DFT results

Crystal  Symmetry  System  Functional  Remark  Top optical phonon [cm-1]  measured
intermetallic Ta₂Nb₂Ru₅  Immm  -  GGA-PBEsol  without LO-TO splitting  236  -
intermetallic Ni₂CuIn₂  P3m1  -  PET-OMat-S (machine-learned potential)  without LO-TO splitting  243  -
Ti₃TaMg₂C₂ (titanium tantalum magnesium carbide)  P3m1  -  PET-MAD-S 1.6 (machine-learned potential)  without LO-TO splitting  664  -
C₆H₃I₃  P2₁2₁2₁  at a pressure of 3 GPa  r2SCAN+D3(BJ)  without LO-TO splitting  3200  -
KLaI₄ (potassium lanthanum iodide)  P4/mmm  -  GGA-PBEsol  without LO-TO splitting  127  -
LiBi2NbSe6  C2/m  -  SevenNet-l3i5 (machine-learned potential)  without LO-TO splitting  338  -
NbSn₂S₆ (niobium tin sulfide)  R3̄  -  rVV10  without LO-TO splitting  323  -
Rb₂K₂CdP₂ (rubidium potassium cadmium phosphide)  R3̄m  -  BEEF-vdW  without LO-TO splitting  315  -
C₁₆H₁₀O₄S₁₀  P1̄  at a pressure of 1 GPa  PET-MAD-S 1.6+D3(BJ) (machine-learned potential)  without LO-TO splitting  3192  -
intermetallic Sr₂PtAuZn₁₂  I4/mmm  -  GGA-PBEsol  without LO-TO splitting  199  -
intermetallic ZrCo₇  P6̄m2  -  GGA-PBEsol  without LO-TO splitting  293  -
Ti4GaC2Se  P-6m2  -  GGA-PBEsol  without LO-TO splitting  635  -
intermetallic ZrFePd₂  I4/mmm  -  GGA-PBEsol  without LO-TO splitting  214  -
Pd₆InSb (palladium indium antimonide)  P4/mmm  -  PET-OMAD-S (machine-learned potential)  without LO-TO splitting  204  -
phenacite-type GeO₄Zn₂  -  uniaxial [0001] strain of -1%  HSE06  without LO-TO splitting  811  unstrained GeO4Zn2 (R-3): highest zone-centre phonon = 802 cm⁻¹ (micro-Raman)
FeCo2Al4  I4/mmm  -  MACE-MPA-0 (machine-learned potential)  without LO-TO splitting  385  -
TaNbAs₂ (tantalum niobium arsenide)  Imm2  +2.4% biaxial strain parallel to (001), zero out-of-plane strain  GGA-PBEsol  without LO-TO splitting  250  -
C16H15  P-1  at 1.5 GPa  r2SCAN+D3(BJ)  without LO-TO splitting  3206  -
Hf₃NSb  Pm3̄m  -  PET-OMat-S (machine-learned potential)  without LO-TO splitting  458  -
Br₄CN₂S₃  Pna2₁  at a pressure of 1 GPa  PET-OMAD-S+D3(BJ) (machine-learned potential)  without LO-TO splitting  1334  -
CuGaSTe  Cc  -  GGA-PBEsol  without LO-TO splitting  322  -
Pb₃TaTi₂O₉ (lead tantalum titanium oxide)  P3̄m1  -  MACE-MPA-0 (machine-learned potential)  without LO-TO splitting  682  -
Pt7Si  Fm-3m  -  PET-OMat-S (machine-learned potential)  without LO-TO splitting  200  -
intermetallic RuCo₄Ni₃  C2/m  -  SevenNet-l3i5 (machine-learned potential)  without LO-TO splitting  321  -